Simulation summary

Compound; Symmetry; observed; Theory; Result
Pa2O3Br4; C2/m, No. 12; -; r²SCAN+rVV10; "calculated smallest valence-to-conduction band separation at the same k-point 2.16 eV; calculated band gap in the presence of spin-orbit coupling 1.86 eV"
RbBePO4; Pna21; -; HSE06; "calculated smallest valence-to-conduction band separation at the same k-point 7.08 eV; calculated band gap in the presence of spin-orbit coupling 7.08 eV"
Ru2ZnSr3O9; P-3m1, No. 164; -; HSE06; calculated smallest valence-to-conduction band separation at the same k-point 2.67 eV
LaAlO3; I4/mcm; "LaAlO3 (R-3c): band gap 5.6 eV (single crystal, optical measurement); LaAlO3 (perovskite, R-3c): band gap 5.6 eV"; HSE06; "calculated smallest valence-to-conduction band separation at the same k-point 5.02 eV; calculated band gap in the presence of spin-orbit coupling 4.94 eV"